cubic PbVO3 (Pm-3m, no. 221), ferromagnetic (001) planes stacked antiferromagnetically by DFT (r2SCAN) => net magnetization 0.00 μB per atom
CuInIr4O8 (copper indium iridium oxide) (F-43m, no. 216), +1.2% uniaxial strain parallel to [110] by DFT (LDA) => N(E) within ~0.4 eV of E_F 0.336 states/eV per atom
Pb2SnTiO6 (lead tin titanium oxide) (R3m, no. 160) by DFT-PBE => ΔH_f -1.81 eV per atom
AgAlO2 (P63/mmc), +1.5% biaxial strain in the (0001) plane by PBE+D3(BJ) => atomic volume 11.5 A^3/atom; vs experiment: unstrained AgAlO2 (P63/mmc): volume = 11.09 Å³/atom (diffraction)
aluminium orthophosphate (I-4, no. 82) by MS2 => average electron effective mass 0.56 m0
In2Al2PAs3 (Pm) by optB88-vdW => computed smallest direct gap 0.907 eV
CdZn2S2Se (P3m1) by DFT-PBE => ΔH_f -0.68 eV per atom
Nb2WMoS8 (niobium tungsten molybdenum sulfide) (Cm, no. 8), biaxially strained by -3.6% in the (100) plane by PBE+D3(BJ) => maximum first-shell Mo–neighbour separation r_max 2.395 Å, relative change in the (100) interplanar spacing 1.284 %
Sr2ZrSnO6 (I4/m), +2.25% biaxial strain in the (001) plane, other dimensions held by PBE0@PBE => computed smallest direct gap 6.357 eV
4H-Ge (P63/mmc), -4.5% biaxial strain in the (0001) plane by DFT-PBE => strain energy 50.60 meV atom⁻¹, mean in-plane stress (negative in compression) -8.152 GPa
MnGaTe2I (P2/m, no. 10) by PET-OMat-S (machine-learned potential) => ΔH_f -0.08 eV per atom
TaMnB2 (tantalum manganese boride) (Amm2, no. 38) by DFT-PBEsol => maximum first-shell B–neighbour separation r_max 1.795 Å
Heusler TiNi2Ga, in the unit cell of TiNi2Al by DFT (r2SCAN) => mean distance to the closest neighbouring atom 2.532 Å, mean distance between the gallium site and the 8 closest atoms 2.532 Å
ZrNb2TiSi4 (zirconium niobium titanium silicide) (Pmm2, no. 25) by DFT-PBEsol => atomic volume 15.6 A^3/atom
Ge2Bi2S5 (Cm, no. 8) by PET-MAD-S 1.6 (machine-learned potential) => ΔH_f -0.31 eV per atom
In4P2AsSb (R3m, no. 160) by GFN1-xTB (tight binding) => atomic volume 28.6 A^3/atom
Sc2AlGaN4 (P-1), P-1 order with 60% unlike pairs by PET-OMat-S (machine-learned potential) => ΔH_f -1.23 eV per atom
Ag2SeBr6 (Fm-3m) by HSE06@PBE => computed band gap E_g 1.89 eV
NbCr4C5 (niobium chromium carbide) (R-3m, no. 166) by PET-OMat-S (machine-learned potential) (remark: without LO-TO splitting) => highest-frequency Γ mode without LO–TO splitting 646 cm^-1
MgSiO3 (C2/m) by DFT-PBEsol => harmonic average of the effective mass of holes over crystal directions 2.540 m0
Ta3N5 (Imm2), +3% biaxial strain in the (001) plane, other dimensions held by HSE06@PBE => computed smallest direct gap 2.634 eV
NiGe (Pm-3m) by MACE-MPA-0 (machine-learned potential) => atomic volume 13.2 A^3/atom; vs experiment: NiGe (Pnma): volume = 13.40 Å³/atom (diffraction)
rutile TiO2 (P42/mnm), +2.4% biaxial strain in the (110) plane, other dimensions held by DFT-PBE => computed band gap E_g 1.79 eV; vs experiment: unstrained TiO2 (rutile, P42/mnm): band gap = 3.02 eV
CoPtCu2 intermetallic (Cmmm, no. 65) by RPBE => computed band gap E_g 0.00 eV
PtSi (F-43m) by DFT (LDA) => N(E) within ~0.2 eV of E_F 0.392 states/eV per atom, ⟨v_F⟩ 9.729 10⁵ m/s, total energy with respect to the Pnma structure 431.5 meV atom⁻¹
PdNi (P-6m2) by DFT-PBEsol => net magnetization 0.58 μB per atom
Ga2ZnSnO6 (gallium zinc tin oxide) (P-6m2, no. 187) by MACE-MPA-0 (machine-learned potential) (remark: without LO-TO splitting) => highest-frequency Γ mode without LO–TO splitting 719 cm^-1
antiperovskite Ni3InN by rSCAN (remark: doubtful) => electronic density of states at the Fermi level N(E_F) 0.331 states/eV per atom
InGaSSe (P-3m1, no. 164), ε_biax = +3.6% in the (0001) plane, all other strains zero by PBE+D3(BJ) => mean distance to the closest neighbouring atom 2.549 Å, shortest In–neighbor distance in the first coordination shell 2.640 Å, maximum first-shell In–neighbour separation r_max 2.640 Å
SrCa6Cd intermetallic (P4/mmm, no. 123), ε_biax = +1.6% in the (001) plane, all other strains zero by PET-OMat-S (machine-learned potential) (remark: doubtful: it relaxed to a cell whose proportions differ from the given one's by over 8%) => strain energy 2.228 meV atom⁻¹, mean in-plane stress (negative in compression) 0.554 GPa
hafnium(IV) sulfide (P21/c, no. 14) by HSE06@PBE => computed smallest direct gap 2.125 eV
TaVO5 (tantalum vanadium oxide) (I4mm, no. 107), in the unit cell of TaNbO5 by DFT-PBEsol => lowest optical phonon frequency at Γ (imaginary shown as negative) -660.4 cm^-1